Calculations on ZnAl2 in P-3m1 ((0001) biaxial strain, ε = -2%) with DFT-PBE (remark: doubtful: the k-mesh, or the interpolation on it, may be too coarse; without LO-TO splitting) yield a highest optical phonon frequency at Γ of 265 cm-1.
With DFT-PBEsol, we obtain for CdAl2 in P-3m1 (remark: without LO-TO splitting) a highest optical phonon frequency at Γ of 266 cm-1.
Calculations on LaIr3Ge2 in P6/mmm with MACE-MPA-0 (machine-learned potential) (remark: without LO-TO splitting) yield a highest optical phonon frequency at Γ of 230 cm-1.
Calculations on α-quartz SiO2 in P3121 with DFT-PBEsol (remark: without LO-TO splitting) yield a highest optical phonon frequency at Γ of 1140 cm-1. As measured, it has a highest zone-centre phonon of 1157 cm⁻¹ (1.5 K, infrared reflectivity fit).
With PET-MAD-S 1.6 (machine-learned potential), we obtain for InScN2 in P3m1 (remark: without LO-TO splitting) a highest optical phonon frequency at Γ of 557 cm-1.
With PET-OMat-S (machine-learned potential), we obtain for rock-salt YP in Fm-3m (remark: without LO-TO splitting) a highest optical phonon frequency at Γ of 220 cm-1.
Calculations on rutile (TiO2) ((001) biaxial strain, ε = +1.5%) with DFT (LDA) (remark: without LO-TO splitting) yield a highest optical phonon frequency at Γ of 788 cm-1. As measured, unstrained TiO2 (rutile, P42/mnm) has a highest zone-centre phonon of 826 cm⁻¹ (single crystal, B2g mode).
With PET-OMat-S (machine-learned potential), we obtain for WMoO6 in Pmma (remark: without LO-TO splitting) a highest optical phonon frequency at Γ of 994 cm-1.
Calculations on rutile GeO2 (under an applied pressure of 9 GPa) with TPSS (remark: without LO-TO splitting) yield a highest optical phonon frequency at Γ of 870 cm-1. When GeO2 (rutile-type, P42/mnm) at ambient pressure is measured, the highest zone-centre phonon is 873 cm⁻¹ (300 K, micro-Raman spectroscopy).
With PET-OMat-S (machine-learned potential), we obtain for ordered In0.5Al0.5N in P3m1 (under an applied pressure of 1.5 GPa) (remark: without LO-TO splitting) a highest optical phonon frequency at Γ of 704 cm-1.
With DFT (r2SCAN), we obtain for CaF2-type CoSi2 (under an applied pressure of 12 GPa) (remark: without LO-TO splitting) a highest optical phonon frequency at Γ of 385 cm-1.
With PET-OMAD-S+D3(BJ) (machine-learned potential), we obtain for CdPbSSe in P3m1 (remark: without LO-TO splitting) a highest optical phonon frequency at Γ of 274 cm-1.
Calculations on YSc2N3 in Immm (uniaxial strain ∥ [100]: +0.5%) with DFT (r2SCAN) (remark: without LO-TO splitting) yield a highest optical phonon frequency at Γ of 552 cm-1.
With SevenNet-0 (machine-learned potential), we obtain for ScInGa2O6 in P3m1 (remark: without LO-TO splitting) a highest optical phonon frequency at Γ of 659 cm-1.
With WC, we obtain for tetragonal PbTiO3 in P4mm (remark: without LO-TO splitting) a highest optical phonon frequency at Γ of 592 cm-1. Measurements on PbTiO3 (P4mm) find a highest zone-centre phonon of 626.8 cm⁻¹ (tetragonal perovskite, ceramic, 300 K, unpolarised Raman).
With DFT (r2SCAN), we obtain for Ta3AlC in Pm-3m (remark: without LO-TO splitting) a highest optical phonon frequency at Γ of 694 cm-1.